DFT results

DFT (LDA) gives As2 Br1 Ca4 I1 (#166) an atomic volume of 27.7 Å3/atom.
DFT (LDA) predicts that S4 Se2 Sn3 (#8) has an atomic volume of 22.8 Å3/atom.
r²SCAN50 gives S3 Se3 Sn1 W2 (#8) a theoretical min. direct gap of 2.745 eV.
HISS predicts that MoNi3 (Pmmn) has an atomic volume of 11.3 Å3/atom. In experiments on it, the volume is 11.90 Å³/atom (diffraction).
DFT-PBEsol gives ordered Ta0.5Nb1.5Au (#38) a formation energy per atom of -0.15 eV/atom.
r²SCAN+D3(BJ) predicts that Ba1 Na2 Sb2 Sr1 (#115) has a me* of 0.35 m_0.
DFT-PBEsol gives Ag1 Ge2 La1 Ru2 (#99) an incompressibility of 111 GPa.
HSE06+D3(BJ) predicts that Br1 Cl1 N1 (#2) has a theoretical energy gap of 3.18 eV.
hybrid DFT (HSE06) gives Ni1 Ru1 (#123) a mean density of states in a window of roughly ±0.2 eV centred on EF of 0.730 states/eV per atom and a mean Fermi speed of 6.023 10⁵ m/s.
DFT (r2SCAN) gives Ag1 Au1 Rb2 Te2 (#187) a volumetric mass density of 5.920 g/cm3, an average nearest-neighbor distance of 3.099 Å, a cell parameter a of 4.772 Å, a lattice parameter c of 10.40 Å and an avg. NN distance at the Rb site (12 neighbors) of 3.788 Å.
PET-MAD-S 1.6 (machine-learned potential) gives Au1 Cs2 F1 (#63) (remark: without LO-TO splitting) a highest optical phonon frequency at Γ of 211 cm^-1.
DFT (r2SCAN) gives LaPdPb2Si (I4mm) a mean density of states in a window of roughly ±0.2 eV centred on EF of 0.262 states/eV per atom.
DFT (LDA) predicts that Cl1 Ge1 H3 (#36) (pressurized to 6 GPa) has an atomic volume of 11.2 Å3/atom.
DFT (r2SCAN) gives In1 Ti5 (#189) an atomic volume of 17.9 Å3/atom.
DFT-PBEsol gives Au5 Ti1 (#65) an atomic volume of 16.8 Å3/atom.
DFT-PBEsol predicts that As1 Sc4 Se3 (#65) has an incompressibility of 89 GPa.